Calculated properties

## Ag₂CdGeS₄ (#121), neutral Cd vacancy, 32-site supercell
mTASK results
computed widest gap near the Fermi level: 1.934 eV
computed gap between filled and empty levels: 0.000 eV
lab value: undoped Ag2CdGeS4 (Pna21): band gap = 2.32 eV (UV/vis/NIR diffuse reflectance)

## Y₃Fe₄Si₄ (#217), neutral Y-on-Fe antisite, 33-atom cell, chemical potentials of the pure elements
MS-PBEl results
remark: doubtful: it includes the strain energy of another functional's geometry
formation energy: 3.4 eV

## TiPd₂Sb (#123)
hybrid DFT (HSE06) results
density of states within about 0.4 eV of the Fermi level: 0.428 states/eV per atom

## In3Ga2P5 (I-4m2), (100) surface, 6.0 Å film
hybrid DFT (HSE06) results
mean distance to the nearest neighbour: 2.446 Å
distance between the film's outermost nuclei: 4.600 Å
shortest distance between two atoms: 2.363 Å

## Ru₇Co(11-20) slab (#187), 6.7 Å slab
N12 results
net magnetic moment: 0.2 μB per atom

## NaAgGaAlO₄ (#82)
DFT (LDA) results
formation energy: -2.2 eV per atom

## Au3CuIn (P21/c), (001) surface, 4.2 Å film
DFT (r2SCAN) results
mean distance to the nearest neighbour: 2.673 Å
distance between the film's outermost nuclei: 3.139 Å
shortest distance between two atoms: 2.587 Å

## ordered Ta₀.₂Nb₀.₈C (#166)
MVS results
density of states within about 0.4 eV of the Fermi level: 0.337 states/eV per atom